Calculated properties

As measured, bulk VO2 (P21/c) has a band gap of 0.7 eV (300 K). Calculations on rutile VO2(1 0 0) (6.8 Å slab) with vdW-DF2 yield a calculated Eg of 0.00 eV.

In the lab, GaSe (P-6m2) shows an ionisation energy of 5.4 eV (ultraviolet photoemission in ultrahigh vacuum). With HSE06@PBE, we obtain for a free-standing 2D crystal of 2H β-GaSe (layer number N = 1) an ionization energy of 6.33 eV.